Q: What does MACE-MPA-0 (machine-learned potential) give for In2AlGa3As6 (P1)?
A: The atomic volume is 25.6 Å³ per atom.

Measurements on unstrained As2Se3 (C2/m) find a volume of 23.13 Å³/atom (diffraction).
Q: What does HSE06+D3(BJ) give for As2Se3 (C2/m) (+1.5% uniaxial strain along [100])?
A: The atomic volume is 22.5 Å³ per atom.

Task: estimate the PET-MAD-S 1.6 (machine-learned potential) result for InGa3Sb4 (R3m).
Answer: atomic volume 30.4 Å³ per atom

Q: What does SevenNet-l3i5 (machine-learned potential) give for Hf$_2$Ru (P$\bar{3}$m1)?
A: The atomic volume is 18.8 Å³ per atom.

Task: estimate the N12 result for MgHg$_4$S$_3$Te$_2$ (R3m).
Answer: atomic volume 29.0 Å³ per atom

Task: estimate the MACE-MPA-0 (machine-learned potential) result for Ba2AlTaO6 (Fm-3m).
Answer: atomic volume 13.0 Å³ per atom

Q: What does DFT-LDA give for InSnSb (P6$_3$mc) (-2.4% uniaxial strain parallel to [0001])?
A: The atomic volume is 28.0 Å³ per atom.

Q: What does PET-OMat-S (machine-learned potential) give for Cs2HfBr5I (I4mm)?
A: The atomic volume is 41.2 Å³ per atom.

Q: What does DFT (PBEsol) give for MnPb (P2$_1$3)?
A: The atomic volume is 19.4 Å³ per atom.

Q: What does r2SCAN meta-GGA give for In$_7$P$_2$As$_5$ (R3m)?
A: The atomic volume is 27.7 Å³ per atom.

Task: estimate the r2SCAN meta-GGA result for ordered Mg$_{0.5}$Cd$_{0.5}$Se (R3m).
Answer: atomic volume 27.6 Å³ per atom

When BiFeO3 (R3c) is measured, the volume is 12.46 Å³/atom (298 K, diffraction).
Q: What does TM give for rhombohedral BiFeO3 (R3c)?
A: The atomic volume is 12.2 Å³ per atom.

Q: What does r2SCAN meta-GGA give for ScZn$_3$ (Fm$\bar{3}$m)?
A: The atomic volume is 15.6 Å³ per atom.

Task: estimate the DFT (PBEsol) result for Sc$_4$As$_3$S (Cmmm).
Answer: atomic volume 19.1 Å³ per atom

Q: What does PET-MAD-S 1.6 (machine-learned potential) give for Ti$_2$In$_2$N (R$\bar{3}$m)?
A: The atomic volume is 16.4 Å³ per atom.

Task: estimate the r2SCAN meta-GGA result for K2Ba2BiSb (P-4m2) (-1.5% biaxial strain in the (100) plane).
Answer: atomic volume 47.0 Å³ per atom